First-principles data

We ran LAK on Mg2ZnP2 [P2/m] and found that its ρ<sub>calc</sub> is 3.16 g cm⁻³.
When the actinium manganese oxide Ac<sub>2</sub>MnO<sub>4</sub> [I4/mmm] is calculated with r2SCAN+rVV10, the largest atom-resolved magnetic moment is 3.96 μ_B, the magnetisation μ<sub>0M</sub> is 0.00 T and the E(lowest non-FM order) − E(FM) is -18 meV per magnetic atom.
We ran r2SCAN+rVV10 on Hg<sub>3</sub>S<sub>2</sub>F<sub>2</sub> [I2<sub>1</sub>3] and found that its net magnetic moment μ is 0.00 Bohr magnetons per atom.
We ran HSE06 on Na<sub>4</sub>SnO<sub>4</sub> (sodium orthostannate) [P-43m] and found that its computed electronic band gap is 3.52 eV.
We ran r2SCAN+U+rVV10 on VIBr<sub>2</sub> [P-1] and found that its formation energy per atom is -0.89 eV per atom.
When the lanthanum platinum copper germanide LaPtCuGe<sub>2</sub> [P4/nmm] is calculated with PBE, the V/N is 19.3 Å3/atom.
When Si<sub>2</sub>N<sub>3</sub>H (silicon nitride imide) [Cmc2<sub>1</sub>] is calculated with HSE06, the net magnetic moment μ is 0.00 Bohr magnetons per atom.
We ran r2SCAN+rVV10 on SnTe [Pm-3m] and found that its V/N is 28.6 Å3/atom. Experimentally, SnTe (Fm-3m) has a volume of 31.55 Å³/atom (diffraction).
We ran r2SCAN on the titanium aluminum silicide TiAlSi [Cmcm] and found that its net magnetic moment μ is 0.00 Bohr magnetons per atom.
We ran r2SCAN on the hafnium niobium nitride Hf<sub>2</sub>Nb<sub>2</sub>N<sub>3</sub> [R-3m] and found that its ρ<sub>calc</sub> is 11.04 g cm⁻³, its energy of cohesion is 7.16 eV per atom and its DOS at the Fermi level is 0.42 per eV per atom.
We ran PBE on the manganese hafnium oxide Mn<sub>2</sub>Hf<sub>3</sub>O<sub>8</sub> [C2/m] and found that its net magnetic moment μ is 0.00 Bohr magnetons per atom.
When tetragonal URb2S4 [I4/mmm, tetragonal] is calculated with r2SCAN+rVV10, the formation energy per atom is -1.48 eV per atom.
When AlTaO<sub>4</sub> (aluminum tantalate) [C2/m] is calculated with PET-OMAD, Reuss's bound at 300 K (on a structure that the potential relaxed and DFT didn't), the Reuss bulk modulus at room temperature from a machine-learning interatomic potential is 183 GPa.
We ran PBE on BaCaTiO4 [C2/m] and found that its ρ<sub>calc</sub> is 4.23 g cm⁻³ and its energy of cohesion is 6.06 eV per atom.
When intermetallic PdSn<sub>2</sub> [Pa-3] is calculated with r2SCAN, the net magnetic moment μ is 0.00 Bohr magnetons per atom.
When ThTe2Se [P21/m] is calculated with r2SCAN, the computed electronic band gap is 0.52 eV.